{"compound": "GaB3N2As2", "space_group": "Pmm2", "method": "PBE0@PBE", "calculated direct gap Eg,dir [eV]": 2.663}
{"compound": "SnSiC2", "space_group": "P3m1", "system": "-1% uniaxial strain along [0001]", "method": "DFT (PBEsol)", "calculated direct gap Eg,dir [eV]": 1.819}
{"compound": "antifluorite dimagnesium plumbide", "system": "under 1.5 GPa pressure", "method": "GW (G0W0 from PBE)", "calculated direct gap Eg,dir [eV]": 0.951}
{"compound": "Ge2SSe", "space_group": "P2_1/m", "method": "GLLB-SC", "calculated direct gap Eg,dir [eV]": 1.801, "measured": "Ge2SSe (alloy, Pnma): smallest direct gap = 1.38 eV (polarised absorption and photoreflectance)"}